First-principles data

DFT-PBEsol run on LaAuSb2 (space group P4/nmm) finished: compression modulus = 75 GPa
PET-OMAD-S (machine-learned potential) run on Ag6SiSb (space group Pmm2) finished: compression modulus = 97 GPa
rigid-ion Morse (force field) run on LiNbO3-type MgSiO3 finished: compression modulus = 208 GPa [experiment: MgSiO3 (orthorhombic perovskite, Pnma): bulk modulus = 254 GPa]
PET-OMAD-S (machine-learned potential) run on ZrTa2TiSi4 (space group #25) (remark: doubtful: it relaxed to a cell whose proportions differ from the given one's by over 8%) finished: compression modulus = 149 GPa
RPBE run on Cs2BrI (space group #123) finished: compression modulus = 7 GPa
SevenNet-l3i5 (machine-learned potential) run on TaNbC (space group #156) finished: compression modulus = 236 GPa
GFN1-xTB (tight binding) run on Ga4P2AsSb (space group #25) finished: compression modulus = 63 GPa
PBE+D3(BJ) run on AlOCl (space group Pmmn) finished: compression modulus = 49 GPa
MACE-MPA-0 (machine-learned potential) run on B2 ScAl (space group #221) finished: compression modulus = 85 GPa
LAK run on rock-salt HfN (space group Fm-3m) finished: compression modulus = 277 GPa [experiment: bulk modulus = 260 GPa]
SevenNet-l3i5+D3(BJ) (machine-learned potential) run on CSiO4 (space group C2221) finished: compression modulus = 49 GPa
DFT (r2SCAN) run on PtIn2 (space group #140) finished: compression modulus = 105 GPa
SevenNet-l3i5 (machine-learned potential) run on Al2AsSb (space group #115) finished: compression modulus = 58 GPa
DFT-PBEsol run on L12 Ag3Au finished: compression modulus = 133 GPa
MACE-MPA-0 (machine-learned potential) run on MoMnHgAl9 (space group #187) finished: compression modulus = 54 GPa
PET-MAD-S 1.6 (machine-learned potential) run on ZrVSi2 (space group #166) (remark: doubtful: it relaxed to a cell whose proportions differ from the given one's by over 8%) finished: compression modulus = 133 GPa